VTlF2 in R-3m, #166, (11-20) face, 8.2 Å thick | HSEsol | total magnetic moment per atom: 0.80 μB/atom
FePtCu in Imm2, #44, (100) face, 6.7 Å thick | PBEsol | total magnetic moment per atom: 1.13 μB/atom
USbTe in P4/nmm, #129 | HSE06 | total magnetic moment per atom: 0.94 μB/atom [measured: saturation moment per atom 0.64 μB (5 K, spontaneous moment from easy-axis magnetisation)]
VPd3 in P6_3/mmc, #194, (0001) face, 4.4 Å thick | PBEsol | total magnetic moment per atom: 0.00 μB/atom
CeNiZn in P-62m, #189, (10-10) face, 17.8 Å thick | PBEsol | total magnetic moment per atom: 0.08 μB/atom
MoSn2O6 in P4_2/mnm, #136, (001) face, 19.4 Å thick | PBEsol | total magnetic moment per atom: 0.07 μB/atom
CsGdTe4 in P4/nbm, (100) surface, 13.5 Å film | PBEsol | total magnetic moment per atom: 1.17 μB/atom
TaMnCo2 in Fm-3m, (110) surface, 4.2 Å film | HISS | total magnetic moment per atom: 1.50 μB/atom
lead ferrotantalate in I4/m, #87, (100) face, 11.2 Å thick | r2SCAN (remark: not the ground state) | total magnetic moment per atom: 0.50 μB/atom
MnHgTe2 in R-3m, (11-20) surface, 7.6 Å film | BEEF-vdW | total magnetic moment per atom: 0.78 μB/atom
RuFeRhGa in F-43m, #216 | PBEsol | total magnetic moment per atom: 1.01 μB/atom
Ta2VO6 in P-31m, #162 | PBEsol+U | total magnetic moment per atom: 0.33 μB/atom
FePdAl2 in P4/mmm, #123, (110) face, 8.3 Å thick | PBEsol | total magnetic moment per atom: 0.17 μB/atom
LiAgPbMnCl6 in R3, #146 | PBEsol+SOC | total magnetic moment per atom: 0.50 μB/atom
Co4CuGa5 in P4/mmm, #123, (110) face, 6.0 Å thick | r2SCAN+rVV10 | total magnetic moment per atom: 0.49 μB/atom
Nb3CrAl2C2 in P3m1, #156, (11-20) face, 7.6 Å thick | r2SCAN | total magnetic moment per atom: 0.30 μB/atom
LaCe3Co2Ni2N2 in Fmmm, #69 | PBEsol | total magnetic moment per atom: 0.20 μB/atom
Mn2Pt5Zn in Pbam, #55, (100) face, 8.1 Å thick | r2SCAN | total magnetic moment per atom: 1.19 μB/atom
VAu5 in P2/m | PBEsol | total magnetic moment per atom: 0.44 μB/atom
wolframite-type ferrous molybdate, (110) face, 10.7 Å thick | r2SCAN (remark: doubtful) | total magnetic moment per atom: 0.65 μB/atom
Fe3CoPdNi in Pm, #6 | r2SCAN | total magnetic moment per atom: 1.88 μB/atom
SmCd2, (10-10) film, film thickness ~9 Å | PBEsol | total magnetic moment per atom: 2.18 μB/atom
IrCo4Pt in P-3m1, #164, (11-20) face, 7.8 Å thick | HSE06 | total magnetic moment per atom: 1.49 μB/atom
scheelite-type praseodymium orthoarsenate | HSE06 | total magnetic moment per atom: 0.33 μB/atom
PdNiCu2 in R-3m, #166, (11-20) face, 3.9 Å thick | v2-sregTM | total magnetic moment per atom: 0.15 μB/atom
KMnTe2 in I-4m2, #119, (100) face, 10.7 Å thick | LDA | total magnetic moment per atom: 0.93 μB/atom
VFe2Pt2, (001) film, ~8 Å slab cut parallel to {110} of the tetragonal parent structure, with Ir occupying the outermost Pt sites | vdW-DF-C09 (remark: doubtful) | total magnetic moment per atom: 0.93 μB/atom
Li2UTe3 in C2/m, #12 | r2SCAN | total magnetic moment per atom: 0.33 μB/atom
Fe2CoPt3, (010) film, about 11 Å thick ({110} on the underlying tetragonal axes) | PBEsol | total magnetic moment per atom: 1.50 μB/atom
Pt5Ni7 in C2/m, (001) surface, 16.4 Å film | r2SCAN | total magnetic moment per atom: 0.67 μB/atom
Nb4CrN5 in I4/m, #87, (001) face, 8.6 Å thick | PBEsol | total magnetic moment per atom: 0.25 μB/atom
Pb2ZnReO6 in I4/m, #87 | WC | total magnetic moment per atom: 0.05 μB/atom